Simulation summary

* lead, (001)-oriented film, about 7 Å thick, with Bi for the outermost Pb: DFT-PBEsol average nearest-neighbour interatomic distance 3.432 Å, vertical distance between the top and bottom atoms 4.773 Å, distance from a substituent to the closest unsubstituted atom of the slab 3.432 Å
* zinc blende gallium bismuthide, (110) surface plane, 6.7 Å film: DFT-r2SCAN surface formation energy 0.42 J m-2
* Ag1 Cl5 Na4 [C2/m, #12], substitutional Te on the Cl site (site 3 of 3), 1 in 15: DFT-r2SCAN net spin magnetisation per cell 0.999 Bohr magnetons, largest local magnetic moment (spin contribution) 0.278 Bohr magnetons
* Al5 Ga1 N6 [P31m, #157], substitutional O on the N site (site 3 of 3), 5.56% O: DFT-PBEsol calculated largest energy gap near the Fermi level 3.401 eV, calculated E_LUMO − E_HOMO 0.000 eV
* zinc blende SiGe, (110) surface plane, 9.9 Å film, hydrogen-capped: HSEsol calculated bandgap 1.68 eV [experiment: Si0.5Ge0.5 (alloy, amorphous): optical gap 1.45 eV (film, hydrogenated a-Si,Ge:H, about 50 at.% Ge, glow discharge, Tauc plot)]
* YSc2InN4 [I-4m2], (100) surface, 9.3 Å film: DFT-PBEsol surface formation energy 1.05 J m-2
* B2 ScAl: LAK average DOS within approximately ±0.4 eV of the Fermi level 0.413 states/eV per atom
* Li1 Si1 Y1 [P-62m, #189], (10-10) surface plane, 6.0 Å film: DFT-PBEsol calculated bandgap 0.30 eV
* Ga2SeS [P3m1], Br substituting for S (site 4 of 4), 1 in 12: PBE+D3(BJ) (remark: doubtful: the moment doesn't fit the electron count, so bands are partly filled on this k-mesh) calculated largest energy gap near the Fermi level 0.970 eV, calculated E_LUMO − E_HOMO 0.000 eV
* half-Heusler NiMnSb, (110) surface plane, 6.2 Å film: DFT-PBEsol average DOS within approximately ±0.2 eV of the Fermi level 0.394 states/eV per atom, spin polarisation in the vicinity of the Fermi level 26.64 %, largest local magnetic moment (spin contribution) 3.752 Bohr magnetons
* Mg3PAs [Pmm2], neutral As vacancy, 30-atom cell, from the pure elements: DFT-PBEsol defect formation energy 3.14 eV
* Cd1 S3 Zn2 [I-4m2, #119], substitutional Cl on the S site (next to 2 Cd and 2 Zn), 1 in 15: DFT-r2SCAN energy of substitution 1.41 eV
* BiSbAsPO8 [Pm]: DFT-PBEsol average volume per atom 14.1 Å3/atom
* Si1 Sn1 [Pmma, #51], (100) surface plane, 6.3 Å film, hydrogen-capped: DFT-PBE ionization potential 4.71 eV
* C1 Hf2 N3 Zr2 [I4/mmm, #139]: DFT-PBEsol average DOS within approximately ±0.4 eV of the Fermi level 0.270 states/eV per atom, formation energy referenced to the P4/mmm phases of ZrHfN2 and ZrHfC2 -31.72 meV atom⁻¹
* Mo1 Se1 Te1 [Cm, #8], nanosheet, 1 layer: DFT (LDA) (remark: doubtful) electron affinity (EA) 3.80 eV
* CsLuS2 [P63/mmc], (11-20) surface, 9.9 Å film: DFT (LDA) calculated bandgap 1.95 eV
* chalcopyrite MgSiAs2 [I-42d]: PBE+D3 calculated bandgap 1.23 eV [experiment: band gap 1.83 eV]
* B1 N2 Na3 [P21/c, #14], neutral native B interstitial, 24-atom cell: PBE0@PBE (remark: doubtful) calculated largest energy gap near the Fermi level 2.246 eV
* Ta5VC6 [C2/m]: PET-MAD-S 1.6 (machine-learned potential) average volume per atom 10.8 Å3/atom
* Mo2 S7 Se1 Ta2 [P3m1, #156], substitutional P on the S site (site 7 of 7), 1 in 21: DFT-r2SCAN average DOS within approximately ±0.4 eV of the Fermi level 0.329 states/eV per atom
* In2 S1 Si1 [R3m, #160], neutral In-on-Si antisite defect, 28-atom cell: DFT-PBEsol average DOS within approximately ±0.4 eV of the Fermi level 0.243 states/eV per atom
* Al1 N3 Sc1 Y1 [C2/m, #12], (100) surface plane, 9.6 Å film: DFT-PBE electron affinity (EA) 2.38 eV
* quicklime, (001)-oriented film, about 14 Å thick: DFT-HSE06 calculated smallest valence-to-conduction band gap at the same k-point 3.971 eV